First-principles data

Sc5GeTe5 in C2/m, monoclinic, (100) slab, 12.1 Å thick film by DFT-PBEsol → density of states within about 0.2 eV of the Fermi energy 0.368 states/eV per atom
Zr2IrPtSi2 in Pmn21, orthorhombic by r2SCAN+SOC → density of states within about 0.4 eV of the Fermi energy 0.456 states/eV per atom
Zn6Se5Te in P31m, trigonal, (10-10) slab, 12.1 Å thick film by DFT (LDA) → EA 4.23 eV
TiTa2NbC4 in I-4m2, (100) surface, 6.6 Å film by r2SCAN+SOC → computed VBM–CBM gap 0.00 eV
rock salt uranium monobismuthide by DFT-r2SCAN → V/N 34.5 A^3/atom; vs lab value: volume 32.22 Å³/atom (diffraction)
Cu7Zn2 in P-62m, hexagonal, neutral Zn-on-Cu antisite (13-fold site), 27-site supercell by DFT-HSE06 → density of states within about 0.4 eV of the Fermi energy 0.225 states/eV per atom
Ca5LaN4 in C2/m, monoclinic, (010) slab, 3.6 Å thick film by DFT-r2SCAN → surface energy σ 0.82 J/m2
Li2Cd2PSb in R3m, rhombohedral by DFT-r2SCAN → unit-cell edge length a 4.525 Å, cell parameter along the c axis 22.13 Å
VMoN2 in P-6m2, (11-20) surface, 4.2 Å film by PET-OMAD-S (machine-learned potential) → surface energy σ 2.91 J/m2
V11Co in Immm, orthorhombic, (001) slab, 12.3 Å thick film by DFT-PBEsol → electron work function 4.85 eV
MgCu2O4 in Imma, neutral Cu vacancy (4-fold site), 28-atom cell, from the pure elements by DFT-HSE06 (remark: doubtful: it includes the strain energy of another functional's geometry) → ΔEf 4.34 eV
Hf5AlSn2 in C2/c, monoclinic, neutral Hf vacancy (15-fold site), 32-atom simulation cell, with respect to the elemental phases by optB88-vdW (remark: doubtful: it includes the strain energy of another functional's geometry) → ΔEf 2.19 eV
Pd4Te in P-421c, tetragonal by DFT-r2SCAN → density of states within about 0.2 eV of the Fermi energy 0.401 states/eV per atom
ZrAuIn in F-43m, (110) surface, 15.9 Å film by r2SCAN+SOC (remark: doubtful: it includes the strain energy of another functional's geometry) → surface energy σ 1.80 J/m2
RbAmCO5 in P63/mmc, neutral O vacancy (4-fold site), 48-atom cell by DFT-PBEsol → mean radial displacement of the defect's first coordination shell (positive outward) 0.067 Å, maximum change in position of a host atom 0.162 Å
AuCu4 in I4/mmm, tetragonal by DFT-r2SCAN → V/N 12.8 A^3/atom
Ta12SbAs17P6 in Cm, monoclinic by DFT-r2SCAN → unit-cell edge length a 9.319 Å, length of lattice vector b 10.24 Å, cell parameter along the c axis 13.42 Å
In3Ga3As4Sb2 in Pm, monoclinic, neutral As vacancy (site 3 of 4), 24-atom simulation cell, with respect to the elemental phases by DFT (LDA) → ΔEf 1.99 eV
Ta3Sn in Pm-3n, cubic, Sb replacing Sn, substitution level 1/16 by DFT-PBEsol → density of states within about 0.4 eV of the Fermi energy 0.952 states/eV per atom
SrMg6In6 in C2/m, monoclinic, neutral In self-interstitial, 26-site supercell by DFT-PBEsol → density of states within about 0.4 eV of the Fermi energy 0.370 states/eV per atom
pyrochlore Y2V2O7, Ge replacing vanadium, substitution level 1/8 by DFT-PBEsol → substitution energy E_sub 1.72 eV
TaNb4Ge3 in I4/mcm, tetragonal, (100) slab, 10.1 Å thick film by rev-vdW-DF2 → density of states within about 0.2 eV of the Fermi energy 0.839 states/eV per atom
Sn3Ge2 in Cm, monoclinic by DFT-r2SCAN → density of states within about 0.4 eV of the Fermi energy 0.078 states/eV per atom
Y3Zn2Ga4 in C2/m, monoclinic, In replacing Ga (next to 2 Ga and 1 Zn), substitution level 1/12 by r2SCAN+rVV10 → density of states within about 0.4 eV of the Fermi energy 0.424 states/eV per atom